Crystal; Space group; Case; measured; Theory; Remark; Result
monoclinic Ca2RuAsO6; C2/m, No. 12; -; -; DFT-PBEsol; -; "density of states within about 0.2 eV of the Fermi level 0.370 states/eV per atom; spin polarisation near the Fermi level -75.55 %; largest spin moment on one atom 0.688 μB"
Ge2H8NO2P; P21/c; -; -; r²SCAN+D3(BJ)-ATM; -; "lowest optical phonon at the zone centre (negative if imaginary) 30.64 cm⁻¹; mean electronic relative permittivity 2.949; long-wavelength refractive index (mean over directions) 1.717"
trigonal Fe2In3; P-3m1, No. 164; -; -; DFT (LDA); -; calculated band gap 0.00 eV
trigonal Sr2CuH6; P-3m1, No. 164; -; -; DFT-PBEsol; -; energy of formation -0.35 eV/atom
orthorhombic NaAuSe; Cmme, No. 67; -; -; DD-RSH-CAM; -; calculated smallest direct gap 3.761 eV
Ta2Co; I4/mcm; -1.5% uniaxial strain along [110]; unstrained Ta2Co (I4/mcm): a = 6.116, c = 4.969 Å (diffraction); DFT (r2SCAN); -; "lattice constant a 6.067 Å; lattice constant c 4.980 Å; density 15.25 g/cm³; mean distance to the nearest neighbour 2.559 Å; shortest distance from Co to its first shell of neighbours 2.490 Å; longest distance from Co to its first shell of neighbours 2.611 Å"
orthorhombic Ba4SrCaN2Bi2; Cmmm, No. 65; -; -; SOGGA; without LO-TO splitting; top optical phonon 323 cm-1
tetragonal Cs2CuAuI6; I4/mmm, No. 139; -; -; DFT-PBEsol; without LO-TO splitting; top optical phonon 256 cm-1